DFT results

* Ge₂SSe, atomically thin sheet, uniaxial Δa/a_0 = +4%, with a the shortest lattice vector: rev-vdW-DF2 computed lowest direct band-gap energy E_dir 1.106 eV
* HfSi₂O₆ [No. 5]: revPBE computed lowest direct band-gap energy E_dir 5.542 eV
* indium gallium aluminum phosphide (InGa₃Al₂P₆) [No. 156], in the InGa₃Al₂As₆ lattice: DFT-LDA computed lowest direct band-gap energy E_dir 0.626 eV
* ScAlO₃ (scandium orthoaluminate) [No. 12], +1.6% equibiaxial strain in (001): HSE06 hybrid DFT computed lowest direct band-gap energy E_dir 6.375 eV
* cubic caesium lead fluoride: GW (G₀W₀@PBE) computed lowest direct band-gap energy E_dir 4.662 eV
* tin silicide (Sn₅Si₃) [No. 215], in the Sn₅Ge₃ lattice: HSE06 hybrid DFT computed lowest direct band-gap energy E_dir 0.242 eV
* SiSn [P3m1]: DFT (PBE) computed lowest direct band-gap energy E_dir 0.356 eV
* YAlO₃ (yttrium monoaluminate) [No. 155], at 2 GPa: r2SCAN meta-GGA computed lowest direct band-gap energy E_dir 4.965 eV
* indium aluminum nitride (InAl₂N₃) [No. 36], ε_[001] = +1.5%, uniaxial: HSE06@PBE computed lowest direct band-gap energy E_dir 2.593 eV
* TlGaSSe [No. 187]: HSE06 hybrid DFT computed lowest direct band-gap energy E_dir 0.644 eV
* silver titanium tungsten sulfide (Ag₂TiWS₆) [No. 146]: DFT (PBE) computed lowest direct band-gap energy E_dir 0.651 eV
* GeHf₂N₄ [No. 6]: DFT (PBE) computed lowest direct band-gap energy E_dir 1.347 eV
* magnesium zinc oxide (MgZnO₂) [No. 156], uniaxially strained by +3% along [112̄0], zero transverse strain: DFT-LDA computed lowest direct band-gap energy E_dir 1.620 eV [lab value: MgZnO2 (alloy, P63mc): band gap 4.5 eV (film)]
* SnGe₃O₄ [No. 6]: HSE03 computed lowest direct band-gap energy E_dir 2.209 eV
* monoclinic zirconium(IV) oxide: r²SCANh computed lowest direct band-gap energy E_dir 5.071 eV [lab value: smallest direct gap 5.3 eV (monoclinic, electron energy loss spectroscopy)]
* bismuth gallium oxide (BiGaO₃) [No. 140], in the BiAlO₃ lattice: HSE06 hybrid DFT computed lowest direct band-gap energy E_dir 2.680 eV
* Al₂Ga₂PSb₃ [No. 38]: PW91 (remark: doubtful: the gap is so narrow that the bands may be crossed or inverted) computed lowest direct band-gap energy E_dir 0.098 eV
* Zn₂AsBr [No. 3], +1.6% equibiaxial strain in (001): HSE06@PBE computed lowest direct band-gap energy E_dir 1.160 eV
* In₄Al₃P₃As₄ [No. 160], -1% equibiaxial strain in (0001): r2SCAN meta-GGA computed lowest direct band-gap energy E_dir 0.978 eV
* SnSi₃O₈ [No. 5], in the GeSi₃O₈ lattice: HSE06 hybrid DFT computed lowest direct band-gap energy E_dir 5.394 eV
* KSbHf₂O₆ [No. 121]: DFT (PBEsol) computed lowest direct band-gap energy E_dir 1.871 eV
* YTaO₄ (yttrium orthotantalate) [No. 115], at 4.5 GPa: DFT (PBEsol) computed lowest direct band-gap energy E_dir 2.808 eV [lab value: YTaO4 (C2/c) at ambient pressure: optical gap 5.0 eV (single crystal, absorption edge from Tauc plots of polarized transmittance)]
* WMo3S4Se4 [P3m1], +5.4% shear strain between [11-20] and [1-100]: HSE06@PBE computed lowest direct band-gap energy E_dir 1.163 eV
* CaCl₂ (calcium dichloride) [No. 166]: DFT-LDA computed lowest direct band-gap energy E_dir 5.120 eV [lab value: CaCl2 (Pnnm): band gap 10.5 eV (single crystal, XPS and quantum yield)]
* NaLaTi₂O₆ (sodium lanthanum titanate) [No. 121]: DFT-LDA computed lowest direct band-gap energy E_dir 2.012 eV
* zinc-blende aluminum monophosphide: r2SCAN meta-GGA computed lowest direct band-gap energy E_dir 3.940 eV [lab value: smallest direct gap 3.62 eV (experimental value from Madelung's handbook)]
* Ba₂OS [No. 166], ε_biax = +2% in the (0001) plane, all other strains zero: HSE06@PBE computed lowest direct band-gap energy E_dir 3.300 eV
* SnGeO₂ [No. 36]: HSE06 hybrid DFT computed lowest direct band-gap energy E_dir 2.980 eV
* ScIn2GaO6 [R3], +1.5% biaxial strain in the (0001) plane: HSE06 hybrid DFT computed lowest direct band-gap energy E_dir 3.999 eV
* Tl₃AsSe₂S [No. 8], ε_[001] = +0.8%, uniaxial: DFT-LDA computed lowest direct band-gap energy E_dir 0.216 eV
* hafnium zirconium sulfide (Hf₃Zr₂S₁₀), atomically thin sheet: r2SCAN meta-GGA computed lowest direct band-gap energy E_dir 1.587 eV
* β-germanium(II) telluride: r2SCAN meta-GGA computed lowest direct band-gap energy E_dir 0.155 eV